According to GGA-PBE, hafnium silicate (space group Cmmm, #65) has a calculated widest DOS gap near the Fermi level E$_F$ of 1.768 eV and a calculated occupied-unoccupied gap of 1.768 eV. As measured, HfSiO4 (amorphous) has a band gap of 6.0 eV. At the GGA-PBEsol level, a neutral As vacancy in In4P3As (space group Amm2) (32-atom cell) shows a calculated widest DOS gap near the Fermi level E$_F$ of 0.418 eV and a calculated occupied-unoccupied gap of 0.000 eV. According to GGA-PBE, lead on the copper site (PbCu) (site 1 of 2) in Cu$_2$GaInS$_4$ (space group I$\bar{4}$, #82) (site fraction 1/8) has a calculated widest DOS gap near the Fermi level E$_F$ of 0.255 eV and a calculated occupied-unoccupied gap of 0.000 eV. At the GGA-PBE level, the neutral phosphorus vacancy (VP) in zinc-blende indium phosphide (space group F$\bar{4}$3m, #216) (periodic cell with 32 atoms) (remark: doubtful) shows a calculated widest DOS gap near the Fermi level E$_F$ of 0.818 eV. In experiments on undoped InP (sphalerite, F-43m), the band gap is 1.35 eV (at Γ). At the HSE06+D3(BJ) level, a neutral arsenic self-interstitial ($\mathrm{As_{i}}$) in CuPt-ordered Ga$_{0.5}$Al$_{0.5}$As (periodic cell with 28 atoms) (remark: doubtful) shows a calculated widest DOS gap near the Fermi level E$_F$ of 0.655 eV. At the HSE03 level, Ge substituting for Ga in GaAlO3 (space group R32) (25% Ge) shows a calculated widest DOS gap near the Fermi level E$_F$ of 3.287 eV, a calculated occupied-unoccupied gap of 0.336 eV, a net spin magnetisation per cell of 0.987 μ_B and a maximum site-projected spin moment of 0.361 μ_B. As measured, GaAlO3 (alloy, R-3c) has a band gap of 6.45 eV (film, XPS energy-loss onset). At the GGA-PBE level, Sb substituting for Co in Na2CoSnO4 (space group C2/m) (1 in 4) shows a calculated widest DOS gap near the Fermi level E$_F$ of 0.247 eV and a calculated occupied-unoccupied gap of 0.098 eV. According to LDA+U, TiO2 (space group Fd-3m) has a calculated widest DOS gap near the Fermi level E$_F$ of 3.128 eV and a calculated occupied-unoccupied gap of 3.128 eV. Experiment gives TiO2 (anatase, I41/amd) a band gap of 3.28 eV (commercial powder, 9 m2/g). According to GGA-PBEsol, In substituting for Si (site 4 of 5) in GeSi5N8 (space group Pm) (1 in 10) (remark: doubtful: the moment doesn't fit the electron count, so bands are partly filled on this k-mesh) has a calculated widest DOS gap near the Fermi level E$_F$ of 3.462 eV and a calculated occupied-unoccupied gap of 0.000 eV. At the PBEsol+D3(BJ) level, zinc-blende gallium phosphide (space group F$\bar{4}$3m, #216) shows a calculated widest DOS gap near the Fermi level E$_F$ of 1.536 eV and a calculated occupied-unoccupied gap of 1.536 eV. As measured, it has a band gap of 2.2 eV (zincblende, 300 K). At the HSE06@PBE level, ordered Sn$_{1.5}$Ge$_{1.5}$N$_4$ (space group R3, #146) shows a calculated widest DOS gap near the Fermi level E$_F$ of 1.852 eV and a calculated occupied-unoccupied gap of 1.852 eV. At the PBE0 level, P substituting for S (next to 1 Zn) in Y4MgZnS8 (space group F-43m) (12.5% P) shows a calculated widest DOS gap near the Fermi level E$_F$ of 0.730 eV, a calculated occupied-unoccupied gap of 0.000 eV, a net spin magnetisation per cell of 1 μ_B and a maximum site-projected spin moment of 0.337 μ_B. At the HSE06@PBE level, a neutral gallium-on-aluminum antisite (GaAl) in AlGaSe$_4$Zn (space group I$\bar{4}$, #82) (periodic cell with 35 atoms) shows a calculated widest DOS gap near the Fermi level E$_F$ of 2.767 eV and a calculated occupied-unoccupied gap of 2.767 eV. According to PBE0, cesium dichloroiodide (space group R$\bar{3}$m, #166) has a calculated widest DOS gap near the Fermi level E$_F$ of 4.150 eV and a calculated occupied-unoccupied gap of 4.150 eV. At the GGA-PBE level, antifluorite lithium selenide (space group Fm$\bar{3}$m, #225) shows a calculated widest DOS gap near the Fermi level E$_F$ of 2.982 eV and a calculated occupied-unoccupied gap of 2.982 eV. According to r²SCAN, silver on the tin site (AgSn) in Ge$_2$O$_6$Sn (space group C2, #5) (site fraction 1/4) has a calculated widest DOS gap near the Fermi level E$_F$ of 1.647 eV and a calculated occupied-unoccupied gap of 0.872 eV. According to PBE+D3(BJ), an iridium-for-bismuth substitution in Bi1 F5 (space group #87) (1/4 substitution) (remark: doubtful: the moment doesn't fit the electron count, so bands are partly filled on this k-mesh) has a calculated widest DOS gap near the Fermi level E$_F$ of 1.218 eV and a calculated occupied-unoccupied gap of 0.000 eV. According to HSE06@PBE, Ba$_3$Hf$_2$O$_9$Sn (space group P$\bar{3}$m1, #164) has a calculated widest DOS gap near the Fermi level E$_F$ of 5.934 eV and a calculated occupied-unoccupied gap of 5.934 eV. At the RPBE level, a neutral Nb interstitial in Y2TaNbO8 (space group C2) (24-atom cell) shows a calculated widest DOS gap near the Fermi level E$_F$ of 2.199 eV and a calculated occupied-unoccupied gap of 0.252 eV. At the HSE06@PBE level, a neutral zirconium self-interstitial ($\mathrm{Zr_{i}}$) in ordered Hf$_{0.5}$Zr$_{0.5}$O$_2$ (space group P$\bar{4}$m2, #115) (biaxial ε$_∥$ = -1% on (001), 24 atoms/cell) shows a calculated widest DOS gap near the Fermi level E$_F$ of 3.018 eV and a calculated occupied-unoccupied gap of 1.625 eV. According to r²SCAN, BGa$_2$P$_3$ (space group Cc, #9) has a calculated widest DOS gap near the Fermi level E$_F$ of 1.361 eV and a calculated occupied-unoccupied gap of 1.361 eV. At the HSE level, soluble anhydrite (calcium sulfate) (space group P6$_2$22, #180) shows a calculated widest DOS gap near the Fermi level E$_F$ of 7.626 eV and a calculated occupied-unoccupied gap of 7.626 eV. According to mBJ, ordered Sc$_{0.6}$Al$_{0.4}$N (space group C2/m, #12) has a calculated widest DOS gap near the Fermi level E$_F$ of 1.580 eV and a calculated occupied-unoccupied gap of 1.580 eV. According to AM05, phosphorus on the silicon site (PSi) (site 6 of 7) in ordered Ge$_{0.3}$Si$_{0.7}$ (space group Cm, #8) (site fraction 1/21) (remark: doubtful: the k-points may have missed a band edge, or a crossing of bands) has a calculated widest DOS gap near the Fermi level E$_F$ of 0.516 eV and a calculated occupied-unoccupied gap of 0.000 eV. As measured, Ge0.3Si0.7 (alloy, amorphous) has an optical gap of 1.5 eV (film, hydrogenated (a-SiGe:H), Tauc plot). At the HSE06@PBE level, a neutral mercury self-interstitial ($\mathrm{Hg_{i}}$) in hexagonal mercury(II) oxide (periodic cell with 24 atoms) (remark: doubtful) shows a calculated widest DOS gap near the Fermi level E$_F$ of 0.587 eV. Experiment gives undoped HgO (Pnma) a band gap of 1.9 eV (powder). According to GGA-PBEsol, the neutral sulfur vacancy (VS) (next to 3 Be and 1 Zn) in BeS$_3$SeZn$_3$ (space group R3m, #160) (periodic cell with 32 atoms) has a calculated widest DOS gap near the Fermi level E$_F$ of 1.329 eV and a calculated occupied-unoccupied gap of 1.329 eV. According to HSE06@PBE, lithium oxide (space group R$\bar{3}$m, #166) (+1.6% biaxial strain in the (111) plane) has a calculated widest DOS gap near the Fermi level E$_F$ of 6.577 eV and a calculated occupied-unoccupied gap of 6.577 eV. As measured, unstrained Li2O (Fm-3m) has a band gap of 8.0 eV. At the RPBE+D3 level, a neutral indium self-interstitial ($\mathrm{In_{i}}$) in Ga$_3$InSe$_2$Te$_2$ (space group P3m1, #156) (periodic cell with 32 atoms) shows a calculated widest DOS gap near the Fermi level E$_F$ of 0.426 eV and a calculated occupied-unoccupied gap of 0.000 eV. According to LDA, P substituting for Si (site 1 of 7) in GeSi7 (space group Pm) (1 in 28) has a calculated widest DOS gap near the Fermi level E$_F$ of 0.204 eV and a calculated occupied-unoccupied gap of 0.000 eV. At the GGA-PBEsol level, Ga substituting for Cd (next to 4 Te) in Mg2Cd2STe3 (space group Pmm2) (1 in 8) shows a calculated widest DOS gap near the Fermi level E$_F$ of 1.008 eV and a calculated occupied-unoccupied gap of 0.000 eV. According to GGA-PBE, ordered Mg$_{0.25}$Zn$_{0.75}$O (space group I$\bar{4}$2m, #121) has a calculated widest DOS gap near the Fermi level E$_F$ of 1.281 eV and a calculated occupied-unoccupied gap of 1.281 eV. Experimentally, Mg0.25Zn0.75O (alloy, wurtzite, P63mc) has a band gap of 3.8 eV (film, 300 K, optical absorption). According to GGA-PBE, scandium on the zirconium site (ScZr) in tetragonal zirconium oxysulfide (site fraction 1/8) has a calculated widest DOS gap near the Fermi level E$_F$ of 1.073 eV and a calculated occupied-unoccupied gap of 0.000 eV.